| Crystal | Symmetry | System | Theory | Remark | Result | experimental value |
|---|---|---|---|---|---|---|
| ordered MnS0.25Se0.5Te0.25 | Pmm2 | pressure: 2 GPa | MACE-MPA-0 (machine-learned potential) | - | average volume per atom 25.9 Å³/atom | - |
| C16H4Cl4N4 | P-1 | - | HSE06+D3 | - | average volume per atom 13.2 Å³/atom | volume = 12.89 Å³/atom (296 K, diffraction) |
| IrFe8 | I4/mmm | - | AM05 | - | electronic DOS in a window of about ±0.2 eV centered on the Fermi energy 1.606 states/eV per atom; largest atomic spin magnetic moment 0.000 μB | - |
| Pb5Se5S | C2/m | - | r²SCAN | - | electronic DOS in a window of about ±0.4 eV centered on the Fermi energy 0.536 states/eV per atom | - |
| CoNi2Pt3Al6 | Pm | - | r2SCAN+rVV10 | doubtful: it includes the strain energy of another functional's geometry | ΔE_f -0.78 eV per atom | - |
| zinc-blende cadmium sulphide | F-43m | under uniaxial strain of +1% in the [110] direction | optB88-vdW | - | calculated band-gap energy 0.85 eV | unstrained CdS (sphalerite, F-43m): band gap = 2.4 eV |
| ZnPbSSe | R3m | - | GGA-PBEsol | doubtful | unit-cell parameter c 20.10 Å | - |
| ordered RbSr0.5Ca0.5As0.5P0.5 | Pm | under uniaxial strain of +3% in the [100] direction | HSE | - | calculated smallest direct gap 1.902 eV; reciprocal of the direction-averaged inverse hole effective mass 1.202 m₀; E_strained − E_unstrained 2.636 meV/atom; uniaxial tensile stress (negative in compression) 0.774 GPa | - |
| CoB | I41/amd | - | r2SCAN-L | - | electronic DOS in a window of about ±0.2 eV centered on the Fermi energy 0.682 states/eV per atom | - |
| CdAl4Sb4Se | R3m | under uniaxial strain of +1.2% in the [11-20] direction | DFT-LDA | - | average electron effective mass 0.09 m₀ | - |
| Ag4InSn2Sb | Pmm2 | - | PET-OMat-S (machine-learned potential) | doubtful: it relaxed to a cell whose proportions differ from the given one's by over 8% | bulk modulus B_0 59 GPa | - |
| TiSiC2 | R3m | - | GGA-PBEsol | - | calculated smallest direct gap 0.974 eV | - |
| PbZnTe2 | P3m1 | - | HSE | - | average volume per atom 36.7 Å³/atom | - |
| BaSr2S3 | C2/c | - | HSE | - | ΔE_f -2.31 eV per atom | - |
| Mn13CoIr2 | P4/mmm | - | MACE-MPA-0 (machine-learned potential) | without LO-TO splitting | maximum zone-center phonon frequency (no LO-TO splitting) 196 cm^-1 | - |
| Pt4GeTe5 | R-3m | - | PET-OMat-S (machine-learned potential) | - | ΔE_f -0.16 eV per atom | - |
| Cu2GaFeO4 | P-6m2 | - | GGA-PBEsol | doubtful | average volume per atom 10.3 Å³/atom | - |
| C6H10Cl4N4Ni | P-1 | - | rVV10 | - | average volume per atom 12.0 Å³/atom | - |
| ordered Al0.75Ga0.25O | C2 | +2% equibiaxial strain in (001), other strain components zero | HSE12 | - | calculated band-gap energy 3.65 eV | - |
| Ti4RuRh | P4/mmm | - | PET-OMat-S (machine-learned potential) | - | average volume per atom 15.4 Å³/atom | - |
| CaIn2As | P4/mmm | - | WC | - | average volume per atom 24.2 Å³/atom | - |
| Pb7Bi2 | P-31m | under biaxial strain of -0.8% in the (0001) plane | HSE | doubtful: the k-mesh, or the interpolation on it, may be too coarse | electronic DOS in a window of about ±0.2 eV centered on the Fermi energy 0.557 states/eV per atom; E_strained − E_unstrained 1.327 meV/atom; mean in-plane normal stress in the tension-positive convention -0.743 GPa | - |
| neodymium cuprate | I4/mmm | pressure: 3 GPa | r²SCAN | - | net magnetization 0.82 μB/atom | - |
| LaAlSe2 | Cm | pressure: 6 GPa | DFT-LDA | doubtful | calculated band-gap energy 0.00 eV | - |
| TiAu4 | I4/m | -2% biaxial strain in the (001) plane | GGA-PBEsol | doubtful: the average over energy may be far from the value at the Fermi level itself, and can even change the other way | electronic DOS in a window of about ±0.2 eV centered on the Fermi energy 0.639 states/eV per atom | - |
| Pb6S5Se | C2/m | under uniaxial strain of +0.8% in the [100] direction | HSE | - | maximum first-shell bond length around selenium 3.064 Å; mean strain normal to the load axis -0.238 % | - |
| H6VO3F3 | R3m | pressure: 6 GPa | v2-sregTM | doubtful | average electron effective mass 7.70 m₀ | - |
| Ni3AgSn2Sb | Cm | -3% biaxial strain in the (100) plane | r²SCAN | - | maximum first-shell bond length around nickel 2.918 Å; out-of-plane strain ε_⊥ for the (100) orientation 4.274 % | - |
| ZrSe5 | Cmcm | - | SevenNet-l3i5 (machine-learned potential) | doubtful: it includes the strain energy of another functional's geometry | ΔE_f -0.63 eV per atom | - |
| Cs2PbHgCl6 | Fm-3m | -3.6% [111] uniaxial strain, lateral dimensions fixed | HSE | - | calculated smallest direct gap 3.161 eV; reciprocal of the direction-averaged inverse hole effective mass 0.449 m₀; E_strained − E_unstrained 5.871 meV/atom; uniaxial tensile stress (negative in compression) -1.480 GPa | - |
| TiNb4N5 | C2/m | - | GGA-PBEsol | - | average volume per atom 10.3 Å³/atom | - |
| C6H4ClN3 | P-1 | at 0.5 GPa | B3PW91 | - | calculated band-gap energy 4.12 eV | - |